Calculations on LiVO₃ (C2/m) with r²SCAN+U yield a formation energy of -2.39 eV per atom.
Calculations on wolframite NiWO₄ with DFT-PBE yield a volume of 10.8 Å³ per atom. When it is measured, the volume is 10.65 Å³/atom (diffraction).
With r²SCAN+rVV10, we obtain for BaAg₄TeSe₂ (Cmcm) a shear modulus of 12.3 GPa and a Young's modulus of 34.2 GPa.
With r²SCAN+rVV10, we obtain for ZrNbSe₄ (P2/m) a net magnetic moment of 0.00 μB per atom.